| Crystal | Space group | Theory | Result | experiment |
|---|---|---|---|---|
| In4NAs3 | No. 160 | GFN1-xTB (tight binding) | atomic volume 25 Å^3/atom | - |
| YScInN3 | No. 47 | RPBE | theoretical electronic band gap 1.1 eV | - |
| Zr2Ni | No. 140 | DFT (PBEsol) | electronic density of states near the Fermi level (within about 0.2 eV) 1.026 states/eV per atom; melting temperature 1315 K | melting point 1393 K |
| halite (table salt) | - | r2SCAN+rVV10 | atomic volume 21 Å^3/atom | volume 22.43 Å³/atom (diffraction) |